r2SCAN meta-GGA gives Na2ZnSiO4 in Pc a ρ_calc of 3.388 g/cc, an average nearest-neighbour interatomic distance of 1.835 angstrom, a lattice constant a of 5.234 angstrom, a b lattice parameter of 5.449 angstrom, a c lattice constant of 8.718 angstrom and a β angle of the conventional unit cell of 126.7 °. In the lab, it shows a density of 3.4 g/cm³ (single crystal) and a = 5.24 Å (diffraction, on the paper's own axes).
DFT (PBEsol) gives Tl2PbSnTe4 in C2/m a N(E) within ~0.2 eV of E_F of 0.599 states/eV per atom.